| formula | symmetry | system | measured | method | remark | result |
|---|---|---|---|---|---|---|
| NaBiS2 | R-3m | - | NaBiS2 (alloy, Fm-3m): band gap = 1.4 eV (nanostructure, optical absorption) | HSE06 | - | calculated lowest direct bandgap 2.283 eV |
| monoclinic Zr3Ta2C5 | C2/m, monoclinic | neutral Zr-site vacancy (VZr) (site 2 of 2), 30-atom supercell | - | r2SCAN | - | N(E) within ~0.4 eV of EF 0.180 states/eV per atom |
| YNbO4 | P21 | - | YNbO4 (C2/c): volume = 12.22 Å³/atom (diffraction) | PBEsol | - | cell volume per atom 12 Å^3/atom |
| Si4GeC3 | P-43m | B substituting for Ge, 1 in 4 | - | r2SCAN | - | ΔE_sub -2.0 eV |
| beta-GaS | P63/mmc | sheet, 3 layers | GaS (P63/mmc): ionisation energy = 6.5 eV (ultraviolet photoemission in ultrahigh vacuum) | LDA | - | E_vac − E_VBM 6.0 eV |
| rhombohedral GaAlN2 | R3m, rhombohedral | - | - | PBEsol | - | E_f -1.1 eV atom⁻¹ |
| rhombohedral Ti3O2 (10-11) | R-3c, rhombohedral | 4.2 Å thick film | - | PBE | - | workfunction 2.9 eV |
| orthorhombic Fe2Co3Mn3 | Pmmm, orthorhombic | - | - | PBE | doubtful | N(E) within ~0.4 eV of EF 1.323 states/eV per atom; spin polarisation of the electronic states near the Fermi level 16.13 %; largest single-site spin moment (m_max) 2.311 Bohr magnetons |